Computed values

compound & symmetry & system & theory & V/N [Å3/atom] & expt. \\
\hline
ZnSiN2 & P-6m2 & at 12 GPa & PBE+D4 & 11 & - \\
InBP2 & P-4m2 & +1.5% equibiaxial strain in (001) & r²SCAN & 18 & - \\
cubic BN & - & at p = 6 GPa & GFN1-xTB (tight binding) & 6 & BN (F-43m) at ambient pressure: volume 5.91 Å³/atom (diffraction) \\
La2Al3Pb & Pmm2 & - & r²SCAN & 27 & - \\
ScCo6Ge6 & P6/mmm & - & PET-OMat-S (machine-learned potential) & 13 & - \\
PtZnAl & F-43m & - & GGA-PBE & 18 & - \\
Ge2Si2C & R3m & -2% equibiaxial strain in (0001) & GGA-PBEsol & 16 & - \\
rock salt YN & - & - & PBE+D3(BJ) & 14 & volume 14.50 Å³/atom (diffraction) \\
Zr3TiSiAl3 & Pm & - & PET-OMat-S (machine-learned potential) & 18 & - \\
GaSe & I4/mcm & - & PET-OMAD-S (machine-learned potential) & 22 & GaSe (P63/mmc): volume 24.13 Å³/atom (diffraction) \\
TiWTaC3 & C2 & - & GGA-PBEsol & 10 & - \\
GaAlNAs & Pmm2 & +1.5% axial strain in the [100] direction & PET-OMat-S (machine-learned potential) & 17 & - \\
TaGeSi & P3_212 & +2% equibiaxial strain in (11-20) & MACE-MPA-0 (machine-learned potential) & 16 & - \\
GaAlPSb & Pmm2 & - & SevenNet-0 (machine-learned potential) & 25 & - \\
CdI2-type PtSe2 & - & - & vdW-DF-cx & 20 & volume 20.18 Å³/atom (diffraction) \\
β-ThNi2P2 & - & - & GGA-PBEsol & 15 & - \\
Co2PtNi & Pmmm & - & EAM (force field) & 12 & - \\
Ag2SeP & R-3m & at p = 5 GPa & GGA-PBE & 18 & - \\
GeC & Pm & -0.5% axial strain in the [100] direction & GGA-PBE & 13 & - \\
Ni3Cu5 & P2/m & -0.75% equibiaxial strain in (010) & SevenNet-0 (machine-learned potential) & 11 & - \\
Ti3AlN4 & C2/m & - & MACE-MPA-0 (machine-learned potential) & 9 & - \\
GdPt3Si & P4/nmm & - & PBE+U & 19 & - \\
MgScS2I & I-4m2 & - & BLYP & 28 & - \\
Ti2Sn & P6_3/mmc & -0.5% equibiaxial strain in (0001) & PET-OMat-S (machine-learned potential) & 18 & unstrained Ti2Sn (P63/mmc): volume 17.81 Å³/atom (diffraction) \\
Ca5Fe2V3O14 & P1 & - & PBE+U & 13 & - \\
PtAg & P-6m2 & - & AM05 & 16 & - \\
WMo3Te8 & P-6m2 & -2% axial strain in the [11-20] direction & DFT-LDA & 24 & - \\
BaSrCa2Ti4O12 & I4/mmm & +1% equibiaxial strain in (001) & CHGNet 0.3.0 (machine-learned potential) & 12 & - \\
Au3NiSn4 & P2/m & - & GGA-PBE & 22 & - \\
Li2Al2Se3Te & C2 & - & PET-MAD-S 1.6+D3(BJ) (machine-learned potential) & 24 & - \\
L12 PdCu3 & Pm-3m & -1% biaxial strain in the (111) plane & MEAM (force field) & 12 & unstrained PdCu3 (Pm-3m): volume 12.56 Å³/atom (diffraction) \\
SnCdSSe & R3m & - & DFT-LDA & 22 & - \\